Computed values

Ag2HfS2Se (C2/m), +2% uniaxial strain along [010]
functional: DFT-HSE06
cell length a: 19.45 Å
unit-cell edge length b: 3.925 Å
c-axis lattice parameter: 7.327 Å
mass per unit volume: 6.380 g/cm^3
average nearest-neighbor distance ⟨d_NN⟩: 2.476 Å
shortest Se–neighbor distance in the first coordination shell: 2.564 Å

CoPd (Pmma)
functional: DFT-PBEsol
cell length a: 4.223 Å
unit-cell edge length b: 2.637 Å
c-axis lattice parameter: 4.553 Å
mass per unit volume: 10.83 g/cm^3
average nearest-neighbor distance ⟨d_NN⟩: 2.561 Å
shortest Co–neighbor distance in the first coordination shell: 2.557 Å

CBrN (R3m)
functional: HSE06+D3
cell length a: 6.593 Å
c-axis lattice parameter: 5.714 Å
mass per unit volume: 2.453 g/cm^3
average nearest-neighbor distance ⟨d_NN⟩: 1.364 Å
lab value: CBrN (Pmmn): density = 2.015 g/cm³ (293 K)

C6H3Cl3 (C2/c), at 4 GPa
functional: HSE06+D3
cell length a: 8.987 Å
unit-cell edge length b: 10.75 Å
c-axis lattice parameter: 6.464 Å
mass per unit volume: 2.081 g/cm^3
average nearest-neighbor distance ⟨d_NN⟩: 1.309 Å
shortest H–neighbor distance in the first coordination shell: 1.079 Å

trigonal GeSb4Te7
functional: r2SCAN+rVV10
cell length a: 4.275 Å
c-axis lattice parameter: 24.09 Å
mass per unit volume: 6.326 g/cm^3
average nearest-neighbor distance ⟨d_NN⟩: 3.010 Å
shortest Te–neighbor distance in the first coordination shell: 2.983 Å
largest Te–ligand distance in the first coordination shell: 3.178 Å
lab value: a = 4.21, c = 23.65 Å (hexagonal), density = 6.503 g/cm³ (trigonal, calculated from lattice parameters)

B5PAs3Sb (R3m)
functional: DFT-r2SCAN
cell length a: 3.421 Å
c-axis lattice parameter: 41.94 Å
mass per unit volume: 5.058 g/cm^3
average nearest-neighbor distance ⟨d_NN⟩: 2.054 Å
shortest P–neighbor distance in the first coordination shell: 1.953 Å
largest P–ligand distance in the first coordination shell: 2.069 Å

Nb3Te2 (I4/mmm), -1.5% uniaxial strain along [110]
functional: r2SCAN+D3(BJ)
cell length a: 3.470 Å
c-axis lattice parameter: 18.30 Å
mass per unit volume: 8.050 g/cm^3
average nearest-neighbor distance ⟨d_NN⟩: 2.852 Å
shortest Nb–neighbor distance in the first coordination shell: 2.850 Å
largest Nb–ligand distance in the first coordination shell: 3.020 Å

ZrHfSe2Te2 (P2/m), +3% uniaxial strain along [100]
functional: r2SCAN+rVV10
cell length a: 6.789 Å
unit-cell edge length b: 3.864 Å
c-axis lattice parameter: 6.679 Å
mass per unit volume: 6.486 g/cm^3
average nearest-neighbor distance ⟨d_NN⟩: 2.745 Å
shortest Zr–neighbor distance in the first coordination shell: 2.701 Å

wurtzstannite Cu2MnGeSe4
functional: DFT-r2SCAN
cell length a: 7.986 Å
unit-cell edge length b: 6.832 Å
c-axis lattice parameter: 6.554 Å
mass per unit volume: 5.299 g/cm^3
average nearest-neighbor distance ⟨d_NN⟩: 2.414 Å
lab value: a = 7.996 Å (on the paper's own axes), density = 5.27 g/cm³ (orthorhombic, experimental density)

FeGe2F6 (P-1), -1% biaxial strain in the (001) plane
functional: r2SCAN+rVV10
cell length a: 4.967 Å
unit-cell edge length b: 4.993 Å
c-axis lattice parameter: 5.809 Å
mass per unit volume: 3.947 g/cm^3
average nearest-neighbor distance ⟨d_NN⟩: 1.887 Å
shortest Fe–neighbor distance in the first coordination shell: 2.025 Å

Mn2Fe3Co2Ni3 (P4/mmm)
functional: DFT-PBEsol
cell length a: 2.438 Å
c-axis lattice parameter: 17.55 Å
mass per unit volume: 9.094 g/cm^3
average nearest-neighbor distance ⟨d_NN⟩: 2.414 Å

Zr2Ta2NbCo (C2/m), -1% uniaxial strain along [001]
functional: DFT-r2SCAN
cell length a: 8.918 Å
unit-cell edge length b: 5.594 Å
c-axis lattice parameter: 5.220 Å
mass per unit volume: 10.38 g/cm^3
average nearest-neighbor distance ⟨d_NN⟩: 2.764 Å
shortest Zr–neighbor distance in the first coordination shell: 3.050 Å

PF3 (P63), at 4 GPa
functional: rev-vdW-DF2
cell length a: 5.299 Å
c-axis lattice parameter: 4.428 Å
mass per unit volume: 2.713 g/cm^3
average nearest-neighbor distance ⟨d_NN⟩: 1.610 Å
shortest P–neighbor distance in the first coordination shell: 1.610 Å
largest P–ligand distance in the first coordination shell: 1.610 Å

Ti5Al2C3 MAX phase
functional: DFT-r2SCAN
cell length a: 3.064 Å
c-axis lattice parameter: 48.52 Å
mass per unit volume: 4.160 g/cm^3
average nearest-neighbor distance ⟨d_NN⟩: 2.256 Å
shortest C–neighbor distance in the first coordination shell: 2.070 Å
largest C–ligand distance in the first coordination shell: 2.192 Å
lab value: a = 3.064, c = 48.23 Å (powder, X-ray diffraction)

Ti2CuAl (P21/m)
functional: DFT-r2SCAN
cell length a: 5.656 Å
unit-cell edge length b: 2.881 Å
c-axis lattice parameter: 7.955 Å
mass per unit volume: 5.089 g/cm^3
average nearest-neighbor distance ⟨d_NN⟩: 2.624 Å
conventional unit-cell parameter β: 110.3 degrees

Fe3Sn (P63/mmc), +0.5% uniaxial strain along [1-100]
functional: DFT-PBEsol
cell length a: 5.369 Å
c-axis lattice parameter: 4.249 Å
mass per unit volume: 8.994 g/cm^3
average nearest-neighbor distance ⟨d_NN⟩: 2.498 Å
shortest Sn–neighbor distance in the first coordination shell: 2.675 Å
largest Sn–ligand distance in the first coordination shell: 2.713 Å
lab value: unstrained Fe3Sn (Ni3Sn type, P63/mmc): a = 5.46 Å (high-temperature phase)

Sc5AlGaN7 (R3m), -1% biaxial strain in the (0001) plane
functional: DFT-r2SCAN
cell length a: 3.091 Å
c-axis lattice parameter: 53.53 Å
mass per unit volume: 4.718 g/cm^3
average nearest-neighbor distance ⟨d_NN⟩: 2.182 Å
shortest Al–neighbor distance in the first coordination shell: 2.109 Å
largest Al–ligand distance in the first coordination shell: 2.111 Å

C6H9N3S2 (P21), at 1.5 GPa
functional: rVV10
cell length a: 5.860 Å
unit-cell edge length b: 6.787 Å
c-axis lattice parameter: 10.11 Å
mass per unit volume: 1.546 g/cm^3
average nearest-neighbor distance ⟨d_NN⟩: 1.184 Å
shortest C–neighbor distance in the first coordination shell: 1.084 Å

K2NiF4-type Sr2SnO4 (I4/mmm), -3% uniaxial strain along [110]
functional: DFT-HSE06
cell length a: 4.019 Å
c-axis lattice parameter: 12.70 Å
mass per unit volume: 5.798 g/cm^3
average nearest-neighbor distance ⟨d_NN⟩: 2.142 Å
shortest Sn–neighbor distance in the first coordination shell: 2.009 Å
largest Sn–ligand distance in the first coordination shell: 2.069 Å
lab value: unstrained Sr2SnO4 (K2MgF4 type, I4/mmm): a = 4.037, c = 12.53 Å

PbCd2SeTe2 (P3m1)
functional: DFT-r2SCAN
cell length a: 4.526 Å
c-axis lattice parameter: 12.30 Å
mass per unit volume: 5.829 g/cm^3
average nearest-neighbor distance ⟨d_NN⟩: 2.829 Å

y-Y2Si2O7, -0.5% biaxial strain in the (010) plane
functional: DFT-r2SCAN
cell length a: 5.016 Å
unit-cell edge length b: 8.106 Å
c-axis lattice parameter: 7.307 Å
mass per unit volume: 4.087 g/cm^3
average nearest-neighbor distance ⟨d_NN⟩: 1.724 Å
shortest O–neighbor distance in the first coordination shell: 1.606 Å
lab value: Y2Si2O7 (P21/m): a = 5.036, b = 8.065, c = 7.327 Å (single crystal, single-crystal X-ray diffraction, on the paper's own axes); unstrained Y2Si2O7 (phase not stated): density = 4.06 g/cm³

HfZrVS6 (Cm), no spin
functional: rVV10
cell length a: 13.18 Å
unit-cell edge length b: 3.545 Å
c-axis lattice parameter: 8.446 Å
mass per unit volume: 4.478 g/cm^3
average nearest-neighbor distance ⟨d_NN⟩: 2.477 Å

Ge2Zn2SeTe3 (P3m1)
functional: r2SCAN+rVV10
cell length a: 4.074 Å
c-axis lattice parameter: 17.50 Å
mass per unit volume: 4.871 g/cm^3
average nearest-neighbor distance ⟨d_NN⟩: 2.616 Å

Mg4GaPb (P4/mmm)
functional: DFT-r2SCAN
cell length a: 4.671 Å
c-axis lattice parameter: 6.706 Å
mass per unit volume: 4.246 g/cm^3
average nearest-neighbor distance ⟨d_NN⟩: 2.832 Å